DFT results

- tolbachite (Cl2Cu): SevenNet-0+D3(BJ) (machine-learned potential) average volume per atom 21.5 A^3/atom; vs experimental value: volume = 21.92 Å³/atom (diffraction)
- Sc2O3 [R-3c], (0001) surface, 9.6 Å film: rigid-ion Morse (force field) surface energy 3.05 J m-2
- Sb3ScSe2Te4 [Pm], two-dimensional (2D) nanosheet, 1 layer: PBE+D3(BJ) E_f -0.41 eV/atom
- MoNbSe8W2 [Pmm2], iron replacing tungsten (Fe_{W}) (site 2 of 2), 1 in 4: PBE+D3(BJ) (remark: doubtful) a-axis length 3.295 Å, lattice parameter b 12.72 Å, c-axis lattice parameter 5.699 Å, average bond length at the dopant site (6 nearest neighbors) 2.451 Å, relative change in volume per atom -0.842 %
- MgO4Sr [P2_1/c]: DFT (r2SCAN) electron effective mass 1.17 m_0
- AlGa2In2P5 (010) [Cm], 4.0 Å film: HSE06@PBE CBM depth below vacuum 3.40 eV
- α-GaHO2: DFT (PBEsol) a-axis length 9.809 Å, lattice parameter b 2.975 Å, c-axis lattice parameter 4.466 Å, calculated density 5.236 g cm⁻³, mean nearest-neighbour distance 1.387 Å, minimum nearest-neighbour distance 1.054 Å; vs experimental value: a = 9.791, b = 2.973, c = 4.517 Å (293 K, diffraction, on the paper's own axes), density = 5.2 g/cm³ (orthorhombic)
- Ag2ReTcO8 [I-4], neutral Ag vacancy (site 1 of 2), 24-atom cell: DFT (r2SCAN) average displacement of first-nearest-neighbor atoms away from the defect site 0.100 Å, largest host-atom relaxation distance 0.289 Å
- W2MoGeSi5 [Cm], (010) surface, 9.1 Å film: DFT (r2SCAN) (remark: doubtful: it includes the strain energy of another functional's geometry) surface energy 2.27 J m-2
- SiTi (100) [Cmmm], 9.0 Å film: r2SCAN+rVV10 work function Φ 3.96 eV
- 2H-S2Sn [P-3m1]: HSE06@PBE calculated minimum vertical band gap 2.728 eV; vs experimental value: smallest direct gap = 2.88 eV (optical measurement)
- OsRuP4 [P21/c]: DFT (PBE) compression modulus 198 GPa
- orthorhombic InS (001) [Pnnm], 3.9 Å film: DFT (PBEsol) CBM depth below vacuum 4.16 eV
- CuAl2-type Ta2Ni [I4/mcm], (101) surface, 7.7 Å film: DFT (PBE) mean nearest-neighbour distance 2.535 Å, film thickness measured between the outermost atomic centers 6.030 Å, minimum nearest-neighbour distance 2.413 Å
- SSbScSeTe, two-dimensional (2D) nanosheet: PET-MAD-S 1.6 (machine-learned potential) ΔE_mix vs. isostructural 2D ScSbSe2Te and 2D ScSbS2Te -0.517 meV/atom
- 3C-CGe: PBE0 calculated largest eigenvalue gap in the neighborhood of the Fermi level 3.138 eV, calculated energy separation between the highest filled and lowest empty states 3.138 eV
- Al3CuNiPt [P4mm], neutral vacant platinum site (Va_{Pt}), 24-atom cell, from the pure elements: DFT (r2SCAN) defect formation energy 1.47 eV
- SSeSn [P2_1/m], two-dimensional (2D) nanosheet, 1 layer: PBE+D3(BJ) E_vac − E_VBM 6.13 eV
- AuGeLu (11-20) [P6_3mc], 4.3 Å film: DFT (LDA) calculated bandgap energy 0.00 eV
- Hf2S7Sn2Te [Cm], antimony replacing hafnium (Sb_{Hf}), 1 in 4: r2SCAN+rVV10 (remark: doubtful: it includes the strain energy of another functional's geometry) substitution energy E_sub 4.37 eV
- rock-salt AlN (001), 4.0 Å film: PBE0@PBE E_vac − E_VBM 6.16 eV; vs experimental value: AlN (P63mc): ionisation energy = 9.5 eV (air-exposed epitaxial film, unchanged after sputter and anneal, synchrotron ARUPS)
- GaPSZn [R3m], neutral phosphorus on the sulfur site (P_{S}), 28-atom cell, from the pure elements: PBEsol+D3(BJ) (remark: doubtful: it includes the strain energy of another functional's geometry) defect formation energy 2.30 eV
- InAlSb2 [Pmn21], neutral In vacancy, 32-atom cell: DFT (PBEsol) calculated largest eigenvalue gap in the neighborhood of the Fermi level 0.289 eV, calculated energy separation between the highest filled and lowest empty states 0.000 eV
- AuLiSn2 [P-3m1]: LAK average DOS within approximately ±0.4 eV of the Fermi level 0.342 states/eV per atom